MgZnPI (P3m1)
functional: HSE06@PBE
calculated band gap Eg: 1.7 eV

ordered Hf₀.₅Zr₀.₅Se₂ (P2₁/m), -2% uniaxial strain along [100]
functional: GLLB-SC
calculated band gap Eg: 1.4 eV

SnSi₅C₆ (R3), +1.6% biaxial strain in the (0001) plane
functional: PBE+D3(BJ)
calculated smallest direct gap: 3.073 eV

BaSrTi₂O₆ (BST50) (Fm3̄m)
functional: HSE03
calculated smallest direct gap: 2.960 eV
expt.: BaSrTi2O6 (alloy, Pm-3m): smallest direct gap = 3.96 eV (film, optical transmittance)

Cu₂Ga₂S₃Se (C2), C2 order with 42% unlike pairs
functional: MS2
remark: doubtful: it includes the strain energy of another functional's geometry
total energy minus that of the C2 configuration in which 50% of pairs are unlike: 2.666 meV/atom

Au-Ag-Sn compound Au₃Ag₃Sn₂ (Pm), +4.5% shear strain between [001] and [010]
functional: vdW-DF-C09
remark: doubtful
D(E) averaged from about 0.2 eV below to about 0.2 eV above EF: 0.300 states/eV per atom

ordered In₀.₅Ga₀.₅P (P3m1), P3m1 order with 38% unlike pairs
functional: DFT-LDA
atomic volume: 22 Å³/atom

titanium tantalum niobium carbide TiTaNbC₃ (P3m1), +0.75% biaxial strain in the (10-10) plane
functional: DFT-LDA
c-axis lattice parameter: 7.608 Å
ρ: 9.381 g/cc
mean distance to the closest neighbouring atom: 2.177 Å
min. Ti–1NN distance: 2.154 Å
longest Ti bond length in the first coordination shell: 2.186 Å
out-of-plane strain normal to (101̄0): -0.461 %

rhombohedral antimony
functional: WC
min. optical phonon freq. at Γ (imag. as negative): 87.40 cm⁻¹

SnO2 (Fd-3m)
functional: DFT (PBEsol)
static dielectric constant ε0: 7
expt.: SnO2 (P42/mnm): static permittivity = 9 (ceramic)

potassium lanthanum tin oxide KLaSn₂O₆ (P4/mmm)
functional: DFT (PBE)
atomic volume: 14 Å³/atom

titanium tantalum aluminum carbide Ti₃Ta₃Al₂C₄ (P3̄m1)
functional: r2SCAN meta-GGA
D(E) averaged from about 0.4 eV below to about 0.4 eV above EF: 0.293 states/eV per atom

hafnium ruthenium vanadium sulfide HfRuV₂S₈ (P2/m)
functional: DFT-LDA
avg. NN distance at the Ru site (6 neighbors): 2.325 Å

HfZrS₂Se₂ (C2)
functional: DFT (PBEsol)
ρ: 4.521 g/cc
mean distance to the closest neighbouring atom: 2.424 Å
a: 8.213 Å
b-axis length: 10.70 Å
c-axis lattice parameter: 5.791 Å
β (conventional cell): 134.8 degrees

A15 Mo₃Ir, +1.2% biaxial strain in the (001) plane
functional: DFT (PBE)
D(E) averaged from about 0.2 eV below to about 0.2 eV above EF: 1.204 states/eV per atom

MgLa2Ni2 (P4/mbm)
functional: DFT (PBE)
E_f: -0.3 eV/atom

Ga3PBiSb (P3m1)
functional: DFT (PBE)
D(E) averaged from about 0.2 eV below to about 0.2 eV above EF: 0.093 states/eV per atom

copper indium gallium oxide Cu₂InGaO₄ (P3̄m1), at 3 GPa
functional: DFT (PBE)
calculated band gap Eg: 0.6 eV

AgAuBr2 (P3m1)
functional: PBE0
remark: doubtful: the step to a band edge, which was taken from another method's bands, may not hold here
calculated smallest direct gap: 1.805 eV

scandium indium aluminum nitride Sc₂InAlN₄ (Cmmm), -2% uniaxial strain along [100]
functional: DFT (PBE)
atomic volume: 11 Å³/atom

ordered Hf₀.₂₅Zr₀.₇₅Se₂ (C2/m)
functional: DFT (PBE)
avg. NN distance at the Se site (4 neighbors): 2.865 Å

CuAgBrI (R3m)
functional: DFT (PBE)
direction-averaged hole mass mh (harmonic mean): 0.483 mₑ

magnesium zinc tungsten oxide MgZnW₂O₈ (P2), +1% biaxial strain in the (001) plane
functional: DFT (PBE)
conduction-band effective mass: 1.59 mₑ

gallium aluminum indium phosphide Ga₆AlInP₈ (Pm), +1.6% uniaxial strain along [010], other dimensions held
functional: PBE+D3(BJ)
direction-averaged hole mass mh (harmonic mean): 0.203 mₑ

ordered CdCl₁.₅Br₀.₅ (P3m1)
functional: PBE+D3(BJ)
ρ: 4.371 g/cc
mean distance to the closest neighbouring atom: 2.680 Å
a: 3.892 Å
avg. NN distance at the Cd site (6 neighbors): 2.689 Å

magnesium cobalt oxide MgCoO₂ (Cm), -0.5% biaxial strain in the (100) plane
functional: DFT (PBE)
remark: doubtful
calculated band gap Eg: 0.6 eV

ReO3-type scandium fluoride
functional: DFT-LDA
remark: doubtful
min. optical phonon freq. at Γ (imag. as negative): 144.5 cm⁻¹

potassium silver niobium sulfide K₂AgNbS₄ (Fddd)
functional: DFT (PBE)
E_f: -1.0 eV/atom

ordered Zr₀.₂₅Ti₀.₇₅O₂ (Cm), -3% biaxial strain in the (010) plane
functional: vdW-DF-C09
direction-averaged hole mass mh (harmonic mean): 2.401 mₑ

EuZn₂PAs (P3m1), +2.4% shear strain between [11-20] and [1-100]
functional: DFT (PBE)
net magnetic moment μ: 1.4 Bohr magnetons per atom

MnSe (manganese selenide) (I4̄m2)
functional: DFT (PBE)
a: 4.143 Å
c-axis lattice parameter: 5.700 Å
ρ: 4.544 g/cc
mean distance to the closest neighbouring atom: 2.515 Å
expt.: MnSe (Fm-3m): density = 5.45 g/cm³

LiPSe₂ (Cc), +0.8% biaxial strain in the (100) plane
functional: DFT (PBEsol)
conduction-band effective mass: 0.43 mₑ